Calculated properties

Within optB88-vdW, the Ta-Ir-Al compound Ta2IrAl3 in P63/mmc (remark: doubtful: it includes the strain energy of another functional's geometry) is found to have an energy of formation of -0.54 eV/atom. GaAl3BP5 in R3m was studied in r²SCAN, where its lattice constant a equals 3.746 Å, its lattice constant c equals 46.29 Å, its density equals 2.802 g/cm³, its mean distance to the nearest neighbour equals 2.246 Å, its shortest distance from B to its first shell of neighbours equals 1.971 Å and its longest distance from B to its first shell of neighbours equals 1.971 Å. Within PET-OMat-S (machine-learned potential), Sr2Co2CP2 in C2/m (remark: without LO-TO splitting) is found to have a top optical phonon of 877 cm-1. the tantalum chromium aluminum carbide Ta2Cr2AlC3 in P63/mmc (+1% biaxial strain in the (0001) plane) was studied in PBEsol+DMFT, where its largest lasting moment of a d shell in the paramagnet equals 0.646 μB, its largest instantaneous moment of a d shell equals 2.037 μB and its mass enhancement of the quasiparticles equals 1.608. the Sc-Au-In compound ScAuIn in P-62m was studied in SevenNet-0 (machine-learned potential), where its elastic constant C44 equals 13.34 GPa, its Poisson's ratio (Hill average) equals 0.432, its longitudinal speed of sound in a polycrystal equals 3.261 km/s, its transverse speed of sound in a polycrystal equals 1.126 km/s and its elastic Debye temperature equals 138.0 K. corundum-type V2O3 in R-3c was studied in mBEEF, where its density of states within about 0.2 eV of the Fermi level equals 0.530 states/eV per atom, its spin polarisation near the Fermi level equals 100 % and its largest spin moment on one atom equals 1.980 μB. Experimentally, it has an ordered moment of 1.2 μB (for V). Within LAK, the lead indium oxide Pb3In4O9 in R32 (remark: doubtful: it includes the strain energy of another functional's geometry) is found to have an energy of formation of -1.63 eV/atom. Zr4HfSiN2 in P-6m2 (on the lattice of Ti4HfSiN2) was studied in PBEsol, where its bulk modulus equals 311 GPa. Within HSE06+D3, C24H16S2 in P21/c (at 0.5 GPa) is found to have a calculated band gap of 2.44 eV. Within rev-vdW-DF2, ordered P2Se2.75S0.25 in P1 is found to have an energy of formation of -0.05 eV/atom. HfZrRuCo in F-43m was studied in PBEsol (remark: without LO-TO splitting), where its top optical phonon equals 204 cm-1. Within r²SCAN, HfSc2PdCu2Zn3 in Amm2 is found to have a lattice constant a of 3.389 Å, a lattice constant b of 12.25 Å, a lattice constant c of 7.072 Å, a density of 7.899 g/cm³, a mean distance to the nearest neighbour of 2.623 Å and a shortest distance from Sc to its first shell of neighbours of 2.755 Å. the Pt-Cu compound Pt5Cu7 in Cm was studied in SevenNet-0 (machine-learned potential), where its energy of formation equals -0.09 eV/atom. Within r²SCAN, MnS in P63mc (on the lattice of MgS) is found to have a net moment of 2.50 μB/atom. the Ti-Ga compound Ti5Ga in Cmmm was studied in PBEsol, where its bulk modulus equals 122 GPa. the strontium titanium oxide SrTiO3 in Amm2 was studied in DD-r²SCANH, where its calculated smallest direct gap equals 4.136 eV. In the lab, SrTiO3 (perovskite, Pm-3m) shows a smallest direct gap of 3.75 eV (ellipsometry). Ba3SrPd4Te4 in C2 (+0.75% biaxial strain in the (010) plane) was studied in PBEsol (remark: doubtful: the gap is so narrow that the bands may be inverted), where its mean electron mass equals 0.14 m_e. Sc3Cu2Li in P4/mmm (on the lattice of Sc3Cu2Zn) was studied in r²SCAN, where its elastic constant C33 equals 85.48 GPa, its elastic constant C44 equals 40.62 GPa, its Poisson's ratio (Hill average) equals 0.305, its longitudinal speed of sound in a polycrystal equals 5.284 km/s, its transverse speed of sound in a polycrystal equals 2.800 km/s and its elastic Debye temperature equals 359.2 K. Within PBEsol, CrCu3 in I4/mmm is found to have a density of states within about 0.4 eV of the Fermi level of 0.381 states/eV per atom, a largest spin moment on one atom of 3.106 μB, a magnetocrystalline anisotropy (positive for an easy axis) of -0.013 meV/atom, a magnetocrystalline anisotropy per volume (positive for an easy axis) of -0.172 MJ/m³, an orbital moment of the most magnetic element of -0.013 μB and a shear modulus (Hill average) of 67.84 GPa. the calcium tantalum oxide CaTa2O6 in C2/m was studied in HSE06, where its mean electron mass equals 1.17 m_e. Within PET-OMat-S (machine-learned potential), the titanium niobium nitride TiNbN in P4/nmm is found to have a lowest optical phonon at the zone centre (negative if imaginary) of 127.0 cm⁻¹. Within r²SCAN, the lithium oxide Li2O in Pnma is found to have an onset of strong absorption (10 per μm) of 7.191 eV, a reflectance at 589 nm of 6.441 %, a refractive index at 589 nm of 1.680, an extinction coefficient at 589 nm of 0.000, a refractive index at 193 nm of 2.012 and an extinction coefficient at 193 nm of 0.000. In the lab, Li2O (Fm-3m) shows a refractive index of 1.644 (at 589.3 nm, 293 K). ordered AlSe0.5S0.5 in P21/m was studied in HSE06+D3(BJ), where its calculated smallest direct gap equals 2.720 eV and its hole mass (harmonic mean over directions) equals 0.593 m_e. ordered Mo0.375W0.625 in Im-3m was studied in r²SCAN, where its density equals 15.85 g/cm³, its mean distance to the nearest neighbour equals 2.739 Å, its lattice constant a equals 6.325 Å and its mean distance from the Mo site to its 8 nearest neighbours equals 2.739 Å. Within r²SCAN, the V-Rh compound V7Rh in Im-3m is found to have a Poisson's ratio (Hill average) of 0.439. the cerium nickel arsenide CeNiAs2 in P4/nmm was studied in r²SCAN, where its net moment equals 0.06 μB/atom. GaB5N3As3 in Cm (on the lattice of GaB5N3P3) was studied in PBEsol, where its density of states within about 0.4 eV of the Fermi level equals 0.162 states/eV per atom. Within mBJ, CaHfN2O8 in P-3 is found to have a hole mass (harmonic mean over directions) of 2.177 m_e. the Np-Sn compound NpSn3 in P4/mmm (+1% biaxial strain in the (100) plane) was studied in PBEsol+SOC, where its net moment equals 0.00 μB/atom. Within BLYP+D3, KClF6 in R-3m is found to have a hole mass (harmonic mean over directions) of 3.930 m_e, a shear modulus (Hill average) of 16.30 GPa, a Young's modulus (Hill average) of 43.07 GPa, an elastic constant C11 of 68.03 GPa and an elastic constant C12 of 30.85 GPa. Bi2InS4I in C2/m was studied in RS-DDH, where its calculated band gap equals 2.11 eV. Within M06-HF, CH4N2O in Pnma is found to have a calculated smallest direct gap of 12.45 eV.